formula  symmetry  system  functional  result  experimental value
SrHCl  P4/nmm, no. 129  -  rev-vdW-DF2  calculated E_gap 4.55 eV  -
InAlO₃  R3m, no. 160  +2.4% biaxial strain in the (0001) plane  DFT (PBEsol)  shear sound speed (polycrystalline) 3.827 km s⁻¹; θ_D^el 568.8 K  -
hexagonal CdSe  -  at 1 GPa  DFT (PBE)  mean atomic volume 29.4 A^3/atom  CdSe (P63mc) at ambient pressure: volume = 28.05 Å³/atom (diffraction)
silver subfluoride (Ag₂F)  -  +1% uniaxial strain along [1-100]  DFT (PBEsol)  average transverse strain -0.326 %  -
WC-type ZrTe  -  -1.2% uniaxial strain along [0001]  DFT (PBE)  average band velocity magnitude at E_F 2.972 10⁵ m/s; elastic strain energy 1.433 meV/atom; uniaxial stress (tension positive) -1.473 GPa  -
InF3  R-3c  -  PET-OMAD-S (machine-learned potential)  K_0 18 GPa  -
AlBP₂  P4̄m2, no. 115  -  DFT (PBEsol)  orientationally averaged effective hole mass (harmonic average) 0.312 m0; arithmetic mean of the Voigt and Reuss shear moduli 74.93 GPa; polycrystalline Young's modulus (Hill) 184.9 GPa; C11 224.1 GPa; C12 32.74 GPa  -
InGaN₂  I4̄2d, no. 122  -  HSE06@PBE  calculated E_gap 1.48 eV  In0.5Ga0.5N (alloy, wurtzite, P63mc): band gap = 1.75 eV (film, 295 K, optical absorption)
NbMo₂  I4/mmm, no. 139  -  PBE+SOC  near-Fermi-level density of states (DOS, window half-width ≈ 0.2 eV) 0.498 states/eV per atom; average band velocity magnitude at E_F 7.485 10⁵ m/s  -
brucite MgH₂O₂  P3̄m1, no. 164  -  PBE+D3(BJ)  mean atomic volume 8.0 A^3/atom  volume = 8.20 Å³/atom (diffraction)
In₂AlAs₃  Imm2, no. 44  -  DFT (PBEsol)  calculated E_g (direct) 0.286 eV  -
HfPtSi  F-43m  -  DFT (PBE)  orientationally averaged effective hole mass (harmonic average) 0.431 m0  -
rocksalt CaS  -  at 3 GPa  DFT (PBEsol)  K_0 74 GPa  CaS (Fm-3m) at ambient pressure: bulk modulus = 64 GPa
CaCN2  R-3m  -  PET-OMat-S (machine-learned potential)  K_0 67 GPa  -
Li₂MgTl  Fm3̄m, no. 225  -  PET-OMAD-S (machine-learned potential)  K_0 31 GPa  -
CaO  -  -  GLLB-SC  calculated E_gap 7.28 eV  band gap = 7.0 eV